DFT results

| Formula | Symmetry | System | Theory | Result | measured |
|---|---|---|---|---|---|
| trigonal Cd5MgS3Te3 | P3m1 | - | GGA-PBEsol | shear modulus (VRH average) 13.64 GPa; Young's modulus (Voigt–Reuss–Hill average) 37.34 GPa; C11 66.00 GPa; C12 39.63 GPa; C13 34.09 GPa; C33 78.73 GPa | - |
| cubic beryllium oxide | Fm-3m | - | optPBE-vdW | shear modulus (VRH average) 134.7 GPa; Young's modulus (Voigt–Reuss–Hill average) 340.0 GPa; C11 287.2 GPa; C12 214.2 GPa; C44 296.3 GPa | BeO (P63mc): shear modulus = 168 GPa (isotropic average of measured elastic constants), Young's modulus = 380 GPa (reference value at or below room temperature) |
| tetragonal Al8Cu | I4/mmm | - | PET-OMat-S (machine-learned potential) | shear modulus (VRH average) 26.75 GPa; Young's modulus (Voigt–Reuss–Hill average) 72.10 GPa; C11 116.4 GPa; C12 58.49 GPa; C13 62.18 GPa; C33 111.7 GPa | - |
| hexagonal PbPtSr | P63/mmc | - | MACE-MPA-0 (machine-learned potential) | shear modulus (VRH average) 20.93 GPa; Young's modulus (Voigt–Reuss–Hill average) 54.61 GPa; energy relative to the P213 phase -5.02 meV per atom; Poisson's ratio ν_H in the Hill approximation 0.304; v_L (polycrystal) 2.706 km/s; transverse wave speed c_T in a polycrystalline solid 1.435 km/s | - |
| trigonal Al2Ir3Mn | P-3m1 | - | PET-OMat-S (machine-learned potential) | shear modulus (VRH average) 108.7 GPa; Young's modulus (Voigt–Reuss–Hill average) 280.2 GPa; C11 379.6 GPa; C12 153.1 GPa; C13 132.5 GPa; C33 401.6 GPa | - |
| trigonal CoH6LiNa2 | P-3m1 | - | r²SCAN | shear modulus (VRH average) 16.37 GPa; Young's modulus (Voigt–Reuss–Hill average) 39.62 GPa; C11 60.21 GPa; C12 11.90 GPa; C13 -3.23 GPa | - |
| monoclinic Se2TeZn | C2/m | in the unit cell of HgTeSe2 | rev-vdW-DF2 | shear modulus (VRH average) 10.59 GPa; Young's modulus (Voigt–Reuss–Hill average) 24.40 GPa; Poisson's ratio ν_H in the Hill approximation 0.152 | - |
| tetragonal Ag7Au2 | I4/mmm | - | EAM (force field) | shear modulus (VRH average) 32.01 GPa; Young's modulus (Voigt–Reuss–Hill average) 87.54 GPa; C11 171.8 GPa; C12 68.63 GPa; C13 96.73 GPa; C33 126.1 GPa | - |
| cubic CoCu4Nb | F-43m | in the unit cell of NbIrCu4 | PET-OMat-S (machine-learned potential) | shear modulus (VRH average) 54.77 GPa; Young's modulus (Voigt–Reuss–Hill average) 146.0 GPa; C11 236.6 GPa; C12 99.97 GPa; C44 47.22 GPa; Poisson's ratio ν_H in the Hill approximation 0.333 | - |
| orthorhombic Ca3O8P2 | Cmce | - | PET-OMat-S (machine-learned potential) | shear modulus (VRH average) 40.39 GPa; Young's modulus (Voigt–Reuss–Hill average) 105.0 GPa; Poisson's ratio ν_H in the Hill approximation 0.300; v_L (polycrystal) 6.834 km/s; transverse wave speed c_T in a polycrystalline solid 3.650 km/s; elastic Debye temperature θ_D 515.4 K | Ca3O8P2 (β, R3c): Young's modulus = 130 GPa (ceramic, fully dense, ultrasonic) |
| langasite-type Al3NbO14Si2Sr3 | - | - | GGA-PBEsol | shear modulus (VRH average) 51.65 GPa; Young's modulus (Voigt–Reuss–Hill average) 132.6 GPa; C11 152.6 GPa; C12 64.02 GPa; C13 73.58 GPa | - |
| monoclinic CoNi3TaZr | Cc | - | SevenNet-0 (machine-learned potential) | shear modulus (VRH average) 51.23 GPa; Young's modulus (Voigt–Reuss–Hill average) 141.3 GPa; maximum zone-centre phonon frequency ω_max of the modelled cell 335.6 1/cm; energy relative to the R3m ordering -1.553 meV per atom; Poisson's ratio ν_H in the Hill approximation 0.379; v_L (polycrystal) 5.005 km/s | - |